crystal & space group & system & functional & remark & result & expt. \\
\hline
C15 V2Zr & Fd-3m & neutral vanadium antisite on the zirconium site, 24-atom cell, V-rich growth conditions & AM05 & doubtful: it includes the strain energy of another functional's geometry & defect formation energy 0.84 eV & - \\
HfZrN2 & P4/mmm & point defect V_N⁰ (next to 4 Hf and 2 Zr), 32-atom supercell, elemental reference states & PET-OMat-S (machine-learned potential) & - & defect formation energy 3.39 eV & - \\
AlAg & R-3m & (11-20) facet, film thickness 8.8 Å & EAM (force field) & - & surface energy 1.12 J/m² & - \\
GaInP2 & R3m & point defect Sn_In (site 2 of 2), -1% biaxial strain in the (0001) plane (cubic {111}), 1 in 8 substituted & LDA & - & computed widest gap near the Fermi level 0.288 eV; computed gap between filled and empty levels 0.000 eV & GaInP2 (phase not stated): band gap 1.83 eV (p-type layer in tandem cell) \\
double perovskite ReLiBa2O6 & - & - & PBE & - & lattice constant a 8.192 Å; density 6.813 g/cm³; mean distance to the nearest neighbour 2.134 Å; mean distance from Ba to its 12 nearest neighbours 2.900 Å & a = 8.121 Å (single crystal, single-crystal diffraction) \\
Fe2SeTe & P-6m2 & - & LDA & - & net moment 1.22 μB per atom & - \\
Ge2SiN4 & Cc & point defect V_N⁰ (site 2 of 4), calculated in a cell of 28 atoms & PBEsol & doubtful: the moment doesn't fit the electron count, so bands are partly filled on this k-mesh & net spin moment of the cell 0.899 μB; largest spin moment on one atom 0.077 μB & - \\
BiSbSe3 & Pnma & (100) facet, film thickness 17.4 Å & HSE06@PBE & - & ionization potential 5.52 eV & - \\
MoTiC & P3m1 & - & PBE & - & lowest optical phonon at the zone centre (negative if imaginary) 171.1 cm⁻¹ & - \\
Al2GaIn3N6 & P3m1 & point defect Al_In⁰ (site 2 of 3), 36-atom supercell, elemental reference states & PBEsol & - & defect formation energy -3.24 eV & - \\
Fe2CoPd & P4/mmm & - & PET-OMat-S (machine-learned potential) & - & bulk modulus 170 GPa & - \\
orthorhombic tridymite (SiO2) & C222_1 & (110) facet, film thickness 13.2 Å & PBE & - & surface energy 1.72 J/m² & SiO2 (amorphous): mean surface energy 0.259 J/m² (296 K, heat of solution) \\
TiSiN2O & Cc & point defect V_N⁰ (next to 2 Si and 1 Ti), calculated in a cell of 30 atoms & r2SCAN & - & computed widest gap near the Fermi level 1.692 eV; computed gap between filled and empty levels 0.588 eV & - \\
Al2PAs & R3m & S substituting for As, under +1.2% of biaxial strain in the (0001) plane ({111} on the underlying cubic axes), 1 in 7 & PBEsol & - & lattice constant a 3.989 Å; lattice constant c 19.05 Å; mean distance from the doped site to its 4 nearest neighbours 2.445 Å; change in volume per atom -0.872 % & - \\
NiPtSi2 & - & (010) slab, thickness: approx. 12 Å, indexing: ordered cell, substitution: Ir for outermost Pt & PBEsol & - & density of states within about 0.2 eV of the Fermi level 0.358 states/eV per atom & - \\
WSSe & Cm & 2D slab, 1 ML & PBE+D3(BJ) & doubtful & ionization potential 5.77 eV & - \\
SnZnCdGeO6 & R3 & - & SevenNet-0 (machine-learned potential) & - & bulk modulus 89 GPa & - \\
SnZrS2Se2 & Pm & - & SCAN & - & computed band gap 0.00 eV & - \\
GaAlLa2O6 & C2/m & - & PBE & - & energy of formation -2.99 eV per atom & - \\
Hf & - & (10-10) slab, ~11 Å thick & r²SCAN+rVV10 & - & density of states within about 0.2 eV of the Fermi level 1.290 states/eV per atom & - \\
SbAs4P3 & R3m & - & PBEsol & - & density 5.158 g/cm³; mean distance to the nearest neighbour 2.466 Å; lattice constant a 7.499 Å; lattice constant c 10.20 Å; mean distance from P to its 3 nearest neighbours 2.453 Å; mean distance from Sb to its 3 nearest neighbours 2.659 Å & - \\
wurtzite SnC & P6_3mc & point defect V_C⁰, calculated in a cell of 36 atoms & PBEsol & - & mean outward shift of the defect site's first shell of neighbours -0.076 Å; largest shift of a host atom 0.078 Å & - \\
LuGa3 & Pm-3m & (111) surface, 4.8 Å film & PBEsol & doubtful & work function 3.64 eV & - \\
Si5GeN8 & Pm & point defect C_N (site 8 of 8), 6.25% C doping & r2SCAN & - & net spin moment of the cell 0.999 μB; largest spin moment on one atom 0.389 μB & - \\